## RuFeIrSi in F4̄3m, Au_Ru, doped with 25% gold
PBEsol results
unit-cell parameter a: 5.913 angstrom
⟨d_NN⟩ (dopant site, 8-fold coordination): 2.604 angstrom
volume change per atom: 2.009 %

## Sr₂Cu₄AlGe₃ in C222
r2SCAN results
unit-cell parameter a: 5.942 angstrom
b lattice parameter: 5.945 angstrom
unit cell dimension c: 10.39 angstrom

## ZrTiGe₂O₈ in P2
r2SCAN results
unit-cell parameter a: 4.637 angstrom
b lattice parameter: 5.359 angstrom
unit cell dimension c: 4.911 angstrom

## strontium tin oxide in Imma
HSE06 results
unit-cell parameter a: 5.712 angstrom
b lattice parameter: 8.039 angstrom
unit cell dimension c: 5.748 angstrom

## L21 MnFe₂Al
PBEsol results
remark: not the ground state
unit-cell parameter a: 5.600 angstrom
observed: a = 5.84 Å (polycrystal, 295 K, X-ray diffraction)

## SrLaAuIn in F4̄3m
r2SCAN results
unit-cell parameter a: 7.793 angstrom

## BaAu₄Bi in F4̄3m, Ag_Au, substituted fraction x = 1/16
r2SCAN results
unit-cell parameter a: 8.218 angstrom
⟨d_NN⟩ (dopant site, 6-fold coordination): 2.878 angstrom
volume change per atom: 0.173 %

## Nb2CN in P3m1
r2SCAN results
unit-cell parameter a: 3.125 angstrom
unit cell dimension c: 10.60 angstrom

## ordered K₀.₄Li₀.₆I in C2/m
HSE06 results
unit-cell parameter a: 15.64 angstrom
b lattice parameter: 4.576 angstrom
unit cell dimension c: 11.10 angstrom

## KBaTa2O6 in I4/mmm, C substituting for O, 1 in 18
r2SCAN results
unit-cell parameter a: 5.754 angstrom
unit cell dimension c: 8.082 angstrom
⟨d_NN⟩ (dopant site, 2-fold coordination): 1.970 angstrom
volume change per atom: 1.262 %

## post-perovskite MgGeO3 in Cmcm, Fe substituting for Ge, 16.7% Fe
PBEsol results
unit-cell parameter a: 2.819 angstrom
b lattice parameter: 9.323 angstrom
unit cell dimension c: 6.930 angstrom
⟨d_NN⟩ (dopant site, 6-fold coordination): 1.890 angstrom
volume change per atom: -0.764 %

## In₂Al₂As₃Sb in Amm2, Zn_Al, doped with 8.33% zinc
r2SCAN results
unit-cell parameter a: 4.187 angstrom
b lattice parameter: 8.533 angstrom
unit cell dimension c: 12.10 angstrom
⟨d_NN⟩ (dopant site, 4-fold coordination): 2.515 angstrom
volume change per atom: -0.279 %

## In4Ga2As3Sb3 in P3m1, Cd substituting for In (site 4 of 4), 1 in 12
r2SCAN results
unit-cell parameter a: 4.365 angstrom
unit cell dimension c: 21.63 angstrom
⟨d_NN⟩ (dopant site, 4-fold coordination): 2.690 angstrom
volume change per atom: -0.479 %

## HfCuGe2 in P4/nmm
r2SCAN results
unit-cell parameter a: 3.765 angstrom
unit cell dimension c: 9.103 angstrom

## Sr₂Pt₃Zn₄In in C222, Ni_Zn (site 1 of 3), substituted fraction x = 1/12
PBEsol results
unit-cell parameter a: 5.850 angstrom
b lattice parameter: 5.896 angstrom
unit cell dimension c: 11.38 angstrom
⟨d_NN⟩ (dopant site, 4-fold coordination): 2.536 angstrom
volume change per atom: -0.872 %

## NaLi₂AsO₄ in Pmn2₁, Pt_Li, doped with 12.5% platinum
r2SCAN results
unit-cell parameter a: 7.155 angstrom
b lattice parameter: 5.235 angstrom
unit cell dimension c: 5.031 angstrom
⟨d_NN⟩ (dopant site, 4-fold coordination): 2.328 angstrom
volume change per atom: 3.484 %

## Sr₂PdGa₁₀ in I4/mmm
r2SCAN results
unit-cell parameter a: 4.385 angstrom
unit cell dimension c: 26.98 angstrom

## KN₂O₂SF₅ in P2₁/m, P_O (2-fold site), substituted fraction x = 1/8
r²SCAN+D3(BJ) results
unit-cell parameter a: 5.301 angstrom
b lattice parameter: 5.527 angstrom
unit cell dimension c: 10.48 angstrom
average distance from the impurity site to its closest neighbour: 1.700 angstrom
volume change per atom: 6.480 %

## CrCuAl₂ in P4/mmm, Ti_Cr, substituted fraction x = 1/8
r2SCAN results
unit-cell parameter a: 3.919 angstrom
unit cell dimension c: 3.563 angstrom
⟨d_NN⟩ (dopant site, 12-fold coordination): 2.719 angstrom
volume change per atom: 2.025 %

## delta-AuSn, vanadium dopant on an Au site, substituted fraction x = 1/16
r2SCAN results
unit-cell parameter a: 4.345 angstrom
unit cell dimension c: 5.588 angstrom
⟨d_NN⟩ (dopant site, 8-fold coordination): 2.828 angstrom
volume change per atom: -0.681 %

## CdIn₂GeN₄ in I4̄2m
r2SCAN results
unit-cell parameter a: 4.978 angstrom
unit cell dimension c: 9.284 angstrom

## Nb₄N₅ in I4/m, Hf_Nb, doped with 25% hafnium
r2SCAN results
unit-cell parameter a: 7.005 angstrom
unit cell dimension c: 4.262 angstrom
⟨d_NN⟩ (dopant site, 6-fold coordination): 2.174 angstrom
volume change per atom: 3.250 %

## Cd₅HgSbSe₅ in R3, near pair
r2SCAN results
unit-cell parameter a: 7.501 angstrom
unit cell dimension c: 44.02 angstrom
shortest Sb–Sb distance: 4.330 angstrom

## V₃Pd₄ in Cmmm, Pt_Pd (15-fold site), substituted fraction x = 1/16
r2SCAN results
unit-cell parameter a: 4.806 angstrom
b lattice parameter: 8.324 angstrom
unit cell dimension c: 4.926 angstrom
⟨d_NN⟩ (dopant site, 15-fold coordination): 2.893 angstrom
volume change per atom: 0.002 %